Pb6LaO7Cl (C2/m): theory against experiment

Volume. Experiment gives 20.70 Å³/atom (293 K, diffraction). Calculations give 20.47 Å³/atom with r2SCAN+rVV10.